formula & space group & system & theory & result & measured \\
\hline
monoclinic KB$_{5}$O$_{7}$(OH)$_{2}$·H$_{2}$O & P2$_{1}$/c & - & r²SCAN+rVV10 & calculated density 2.20 g/cc; energy above the convex hull of competing phases -6 meV atom⁻¹; atomization energy per atom 5.69 eV atom⁻¹ & - \\
monoclinic KCoF$_{4}$ & Cm & - & r²SCAN & formation energy per atom -2.50 eV atom⁻¹ & - \\
rutile MnF2 & P42/mnm & - & HSE06+D3 & calculated minimum direct energy gap 4.86 eV; calculated density 3.97 g/cc & band gap = 9.0 eV (rutile), density = 3.922 g/cm³ (rutile, 298 K, pycnometry) \\
rhombohedral ZnAl$_{2}$TiN$_{4}$ & R3m & - & HSE & volume 10.5 A^3/atom & - \\
monoclinic Ba2CuTeO6 & C2/m & - & r²SCAN+rVV10 & net spin moment 0.00 μB/atom & - \\
tetragonal PbThO$_{3}$ & P4/nmm & - & HSE & calculated minimum direct energy gap 3.43 eV; calculated density 9.18 g/cc; energy above the convex hull of competing phases 21 meV atom⁻¹ & - \\
orthorhombic EuAuCd & Pnma & - & GGA-PBE & largest local moment 6.77 Bohr magnetons; magnetisation μ$_{0M}$ 0.00 T; absolute value of the spin polarization at E$_{F}$ 0.0 %; energetic preference for ferromagnetism over the lowest-lying alternative ordering -2 meV per magnetic atom & - \\
tetragonal K$_{2}$AuH$_{4}$ & I4/mmm & - & r²SCAN & formation energy per atom -0.18 eV atom⁻¹ & - \\
Li3CrH2O2 & I4/mmm & - & r²SCAN & volume 7.8 A^3/atom & - \\
triclinic FeNbF$_{6}$ & P$\bar{1}$ & - & spin-polarised G₀W₀@HSE06 & energy of the lowest unoccupied d state relative to the CBM (G0W0 on HSE06) 0.00 eV & - \\
orthorhombic KCrVF$_{6}$ & Cmc2$_{1}$ & - & r²SCAN+U & volume 15.1 A^3/atom & - \\
Lu2TlPb2 & I4/mmm & - & r²SCAN & calculated density 11.63 g/cc; energy above the convex hull of competing phases 188 meV atom⁻¹; atomization energy per atom 3.50 eV atom⁻¹; density of states at the Fermi level 0.68 per eV per atom & - \\
monoclinic CdP$_{4}$ & P2$_{1}$/c & - & GGA-PBE & formation energy per atom -0.10 eV atom⁻¹ & - \\
trigonal Ni$_{5}$Ga$_{4}$ & P$\bar{3}$1m & - & r²SCAN & calculated density 8.98 g/cc; energy above the convex hull of competing phases 45 meV atom⁻¹; atomization energy per atom 4.19 eV atom⁻¹; density of states at the Fermi level 0.53 per eV per atom & - \\
hexagonal RbNbBr$_{3}$ & P6$_{3}$/mmc & - & r²SCAN & net spin moment 0.00 μB/atom & - \\
tetragonal NaCrO$_{2}$ & I$\bar{4}$ & - & r²SCAN & net spin moment 0.75 μB/atom & - \\
rhombohedral K$_{4}$Pt$_{5}$Ge$_{3}$ & R3 & no spin & r²SCAN & calculated electronic band gap 0.00 eV & - \\
monoclinic ordered W$_{0.5}$Mo$_{0.5}$Cl$_{2}$ & Cm & - & r²SCAN+U+rVV10 & formation energy per atom -0.83 eV atom⁻¹ & - \\
hexagonal ZrFe$_{6}$Sn$_{6}$ & P6/mmm & - & GGA-PBE & calculated density 8.49 g/cc; energy above the convex hull of competing phases 24 meV atom⁻¹; atomization energy per atom 4.28 eV atom⁻¹; density of states at the Fermi level 0.39 per eV per atom & - \\
fluorite-type OsO$_{2}$ & - & - & HSE & calculated electronic band gap 2.80 eV & - \\
rhombohedral CoNi & R$\bar{3}$m & u: 6.5, double counting: fixed, kelvin: 600 & PBEsol+DMFT at 600 K with U = 6.5 eV and a fixed double counting & proportion of states on the magnetic ions at the poorer edge of the DMFT band gap, defined as 0 if the gap is absent or set by a broad band 0.0 % & - \\
MnVO4 & C2/m & - & r²SCAN+U & largest local moment 3.29 Bohr magnetons; magnetisation μ$_{0M}$ 0.00 T; energetic preference for ferromagnetism over the lowest-lying alternative ordering -3 meV per magnetic atom & - \\
orthorhombic K$_{2}$TlCl$_{3}$ & Cmcm & - & DD-RSH-CAM with spin-orbit coupling & calculated electronic band gap 4.53 eV & - \\
rhombohedral CdCN$_{2}$ & R$\bar{3}$m & - & HSEsol & formation energy per atom 0.06 eV atom⁻¹ & - \\
trigonal InCrF$_{3}$ & P3$_{1}$21 & - & r²SCAN+rVV10 & largest local moment 3.08 Bohr magnetons; magnetisation μ$_{0M}$ 0.63 T; energetic preference for ferromagnetism over the lowest-lying alternative ordering 21 meV per magnetic atom & - \\
orthorhombic CeNi$_{6}$Si$_{2}$ & Cmcm & - & r²SCAN & formation energy per atom -0.40 eV atom⁻¹ & - \\
trigonal YPO$_{4}$·H$_{2}$O & P3$_{2}$ & - & DD-r²SCANH with spin-orbit coupling & DD-r²SCANH E$_{g}$(min. direct) − E$_{g}$(fundamental) 0.01 eV & - \\
tetragonal Pt$_{4}$AlSi & P4/mmm & - & r²SCAN & resistivity ρ at 300 K 2.5 μΩ-cm & - \\
CrB-type TaB & - & - & r²SCAN & shear elastic modulus 228 GPa; E 547 GPa & - \\
S phase (MgCuAl$_{2}$) & - & compare: elements & GGA-PBE & volume per atom (PBE) 16.62 A^3/atom; PBE formation energy -0.186 eV atom⁻¹ & volume = 16.55 Å³/atom (diffraction), formation enthalpy = -63.22 kJ/mol \\
orthorhombic KY$_{2}$CuSe$_{4}$ & Cmcm & - & HSE & calculated minimum direct energy gap 1.90 eV & - \\
rhombohedral VMoF$_{6}$ & R$\bar{3}$ & - & r²SCAN & volume 13.1 A^3/atom & - \\